* K2NaNbO4(100) slab (#82), 11.4 Å thin film: HSE theoretical minimum direct energy gap 4.646 eV
* InS (#166), two-dimensional structure, 4-layer slab: r²SCAN+D3(BJ)-ATM+SOC theoretical minimum direct energy gap 1.443 eV; vs experiment: bulk InS (orthorhombic, Pnnm): smallest direct gap = 2.58 eV (single crystal, 10 K, optical absorption)
* CsNa2CuS2(100) slab (#139), 4.9 Å thin film: r²SCAN theoretical minimum direct energy gap 1.937 eV
* KAsF6 (C2/m), (001) surface, 12.6 Å film: HSE12 theoretical minimum direct energy gap 9.041 eV
* V2O5 (#14), two-dimensional structure, thickness 1 layer: LDA+U theoretical minimum direct energy gap 2.655 eV; vs experiment: bulk V2O5 (Pmmn): smallest direct gap = 2.3 eV (powder, diffuse reflectance)
* CaMgSi2P4 (#82): LDA theoretical minimum direct energy gap 0.947 eV
* YPSe4 (#2), two-dimensional structure, 2-layer slab: HISS theoretical minimum direct energy gap 2.510 eV
* Sn2Ge3Te5(010) slab (#8), 4.3 Å thin film: GGA-PBEsol theoretical minimum direct energy gap 0.506 eV